Simulation summary

r2SCAN+SOC predicts that CaRuC (P4/nmm, tetragonal) (at 1.5 GPa) has a density of states within about 0.2 eV of the Fermi energy of 0.437 states/eV per atom.
r2SCAN gives Ca2LiIn3Al4 (P-4m2) a volume of 23.2 A^3/atom.
When Li2O (Fm-3m) is measured, the density is 2010 kg/m³, or 2.01 g/cm³ (298 K, theoretical density). HSE06 predicts that dilithium oxide (Pnma, orthorhombic) has an a-axis lattice constant of 5.046 Å, a length of lattice vector b of 3.085 Å, a cell parameter along the c axis of 5.814 Å, a density ρ of 2.193 g cm⁻³, an avg. NN distance r$_{NN}$ of 1.938 Å and a distance from oxygen to the closest atom in its first coordination shell of 1.938 Å.
PBEsol gives In$_{3}$GaAl$_{2}$Sb$_{5}$P (Cm, monoclinic) a median of the optical transition energies of 2.857 eV.
r2SCAN predicts that HfNiGe$_{2}$ (Pmn2$_{1}$, orthorhombic) has a volume of 16.0 A^3/atom.
PBEsol gives MgHfZnCd (Pmmm, orthorhombic) a density of states within about 0.4 eV of the Fermi energy of 0.429 states/eV per atom.
r2SCAN predicts that a two-dimensional structure of cadmium diiodide has an electron effective mass of 0.48 m0.
PBEsol predicts that Cu$_{8}$Sn$_{3}$ (C2/m, monoclinic) (on the lattice of Ag8Sn3) has an avg. NN distance r$_{NN}$ of 2.519 Å and an average distance from the Cu site to its 12 nearest neighbors of 2.878 Å.
r2SCAN+D3(BJ) gives MgSn$_{3}$Zn$_{2}$O$_{6}$ (Cmm2, orthorhombic) a formation energy of -1.50 eV per atom.
r2SCAN gives Li8Pb (I4/mmm) (remark: without LO-TO splitting) a highest phonon wavenumber at q = 0 (without LO–TO splitting) of 326 1/cm.
r2SCAN gives Cu2CdSiS2Te2 (C2) a calculated minimum direct energy gap of 0.985 eV.
r2SCAN-L predicts that TaMoS2Te2 (P3m1) (remark: doubtful: it includes the strain energy of another functional's geometry) has a formation energy of -0.58 eV per atom.
PBEsol predicts that Pd2AuNiSn4 (P-3m1) has a density of states within about 0.2 eV of the Fermi energy of 0.450 states/eV per atom, a Hill-averaged shear modulus G$_{H}$ of 29.39 GPa, a Young's modulus (Voigt–Reuss–Hill average) of 81.29 GPa, an elastic stiffness c11 of 137.1 GPa, an elastic stiffness c12 of 103.5 GPa and an elastic stiffness c13 of 104.7 GPa.
PET-OMAD-S (machine-learned potential) predicts that TiGeSi2O8 (P3) (remark: without LO-TO splitting) has a highest phonon wavenumber at q = 0 (without LO–TO splitting) of 1168 1/cm.
PBEsol predicts that Hf4C3O (Cmmm) has a volume of 12.0 A^3/atom.
PBEsol gives Ir$_{5}$Ni$_{7}$ (P3m1, trigonal) a density of states within about 0.4 eV of the Fermi energy of 1.676 states/eV per atom, a near-E$_{F}$ spin polarization of -7.89 % and a largest local spin magnetic moment μ$_{spin}$ of 0.655 μ_B.
r2SCAN predicts that Y2MnPt9 (I4/mmm) (remark: not the ground state) has a density of states within about 0.4 eV of the Fermi energy of 0.716 states/eV per atom, a near-E$_{F}$ spin polarization of 5.82 % and a largest local spin magnetic moment μ$_{spin}$ of 4.303 μ_B.
LDA predicts that Co$_{3}$Pt$_{5}$ (Cmmm, orthorhombic) (no spin) has a density of states within about 0.4 eV of the Fermi energy of 2.043 states/eV per atom.
MACE-MPA-0 (machine-learned potential) predicts that FeCu$_{2}$ (Fmmm, orthorhombic) (remark: not the ground state) has a volume of 12.0 A^3/atom.
PET-OMat-S (machine-learned potential) predicts that MgAu$_{2}$SiS$_{4}$ (I$\bar{4}$2m, tetragonal) has a frequency of the lowest Γ-point optical mode (negative values denote imaginary frequencies) of -41.75 1/cm.
SevenNet-l3i5 (machine-learned potential) predicts that TaVGe (I4/mmm, tetragonal) has a formation energy of -0.42 eV per atom.
OFR2 gives MgIrRuMnC (Pmmm) (remark: not the ground state) a net magnetic moment μ of 0.68 Bohr magnetons per atom.
PET-MAD-S 1.6 (machine-learned potential) predicts that Cs$_{4}$RbKP$_{2}$ (P$\bar{6}$m2, hexagonal) has a frequency of the lowest Γ-point optical mode (negative values denote imaginary frequencies) of 34.67 1/cm.
WC gives Na$_{2}$CuSnCl$_{6}$ (R3, rhombohedral) a density of states within about 0.2 eV of the Fermi energy of 0.198 states/eV per atom.
OFR2 predicts that Au$_{2}$Sn (Fm$\bar{3}$m, cubic) has a density of states within about 0.2 eV of the Fermi energy of 0.362 states/eV per atom and an average electron speed at the Fermi level of 11.93 10⁵ m/s.
r2SCAN0 predicts that PdNiF$_{6}$ (R$\bar{3}$, rhombohedral) (spins up-up-down-down) has a largest local spin magnetic moment μ$_{spin}$ of 1.785 μ_B and an energy measured from the state obtained with initially parallel spins of -2.837 meV per Ni atom.
PBEsol gives PdCoAu$_{6}$ (I4/mmm, tetragonal) a density ρ of 17.53 g cm⁻³, an avg. NN distance r$_{NN}$ of 2.764 Å, an a-axis lattice constant of 3.992 Å, a cell parameter along the c axis of 16.01 Å and an average distance from the Co site to its 12 nearest neighbors of 2.770 Å.
r2SCAN gives FePd5Sb (P4/mmm) (-2.25% uniaxial strain along [110]) a net magnetic moment μ of 0.00 Bohr magnetons per atom.
When unstrained CsGaSe3 (monoclinic, one-dimensional chains with diselenide units, P21/c) is measured, the band gap is 2.17 eV (powder, UV/vis diffuse reflectance). GLLB-SC gives CsGaSe$_{3}$ (Cc, monoclinic) (+4.5% shear strain between [100] and [010]) a calculated band-gap energy of 3.41 eV.
r2SCAN gives MoPO₅ (C2/c) (at 2 GPa) a largest local spin magnetic moment μ$_{spin}$ of 0.946 μ_B.
r2SCAN predicts that BaPbNCl (Pmm2, orthorhombic) (at 6 GPa) has a density of states within about 0.2 eV of the Fermi energy of 0.209 states/eV per atom and an average electron speed at the Fermi level of 4.477 10⁵ m/s.
MACE-MPA-0 (machine-learned potential) predicts that Mg$_{2}$Lu$_{3}$In (Cmmm, orthorhombic) (remark: without LO-TO splitting) has a highest phonon wavenumber at q = 0 (without LO–TO splitting) of 205 1/cm.